## rocksalt ScN [Fm-3m, #225], +3% biaxial strain in the (001) plane
DFT (PBEsol) results
average volume per atom: 11.7 Å³/atom
measured: unstrained ScN (Fm-3m): volume 11.46 Å³/atom (diffraction)

## rhombohedral ScY2AlO6 [R3, #146]
DFT (PBE) results
ΔE_f: -3.34 eV atom⁻¹

## vacancy-ordered double perovskite Cs2SnCl6 [Fm-3m, #225]
rVV10 results
remark: doubtful
harmonic mean of the directional hole effective masses: 1.523 m_e

## orthorhombic AuSi2N3 [Cmc2_1, #36], +2.4% biaxial strain in the (100) plane
DFT (r2SCAN) results
d_max from Si to its first coordination shell: 1.809 Å
relative change in the (100) interplanar spacing: -1.352 %